First-principles data

| Formula | Symmetry | Case | experimental value | Functional | Remark | Result |
|---|---|---|---|---|---|---|
| Ge2Mo3Ru3Si | P-6 | - | - | PBEsol | - | volume 14.3 Å^3/atom |
| CHf4N2 | Cmme | -0.8% biaxial strain in the (001) plane | - | PBEsol | - | calculated E_g 0.00 eV |
| NiSi2 | Fm-3m | at 3 GPa | NiSi2 (Fm-3m) at ambient pressure: volume 13.17 Å³/atom (diffraction) | PET-MAD-S 1.6 (machine-learned potential) | - | volume 12.7 Å^3/atom |
| thenardite (sodium sulfate) | Fddd | -1.5% biaxial strain in the (001) plane | - | PBEsol | doubtful | reciprocal of the direction-averaged inverse hole effective mass 3.850 m_0 |